Calculated properties

With DFT (r2SCAN), we obtain for Li4 Se8 Sn3 [R-3m] a density ρ of 4.77 g/cm³, an energy above the lowest-energy combination of other phases of 36 meV per atom and a cohesive energy Ec of 3.24 eV/atom.

With HSE06, as a correction to r²SCAN+rVV10, we obtain for the (010) surface of AlSbO4 [Cmmm] a HSE06 ionization potential of 9.02 eV and a HSE06 electron affinity of the most stable surface of 5.19 eV.

With DFT (r2SCAN), we obtain for Te1 Ti5 [C2/m] a volume of 17.8 Å³ per atom.

Calculations on La2 Pt3 Sn5 [Ibam] with DFT (r2SCAN) yield a density ρ of 10.23 g/cm³, an energy above the lowest-energy combination of other phases of 35 meV per atom, a cohesive energy Ec of 4.99 eV/atom and a N(EF) of 0.30 per eV per atom.

With hybrid DFT (HSE06), we obtain for O7 P2 Pb2 [P-1] a volume of 14.6 Å³ per atom. When it is measured, the volume is 13.86 Å³/atom (diffraction).

Calculations on LiNi3O4 [Pm-3m] with r²SCAN+U (remark: the magnetic order is undecided) yield a magnetic moment per atom of 0.21 μ_B/atom.

Calculations on an interstitial Mn atom (Mn_i) in Ag1 Al1 Cd2 Te4 [I-42m] with the study of a defect (r²SCAN+rVV10, against HSE06's band edges) yield an E_form (mid-gap Fermi level, growth conditions favoring the defect) of 1.77 eV and an interstitial formation energy at mid-gap (elemental reference) of 0.97 eV.

With the study of doping limits (r²SCAN+rVV10, against HSE06's band edges), we obtain for Ge1 Hf1 Se3 [Pnma] an E_CBM − E_pin for n-type doping of 0.12 eV, a Fermi-level limit for hole doping, measured upward from the top of the valence band of -0.09 eV and a doping limit (lesser of n-type and p-type) of -0.09 eV.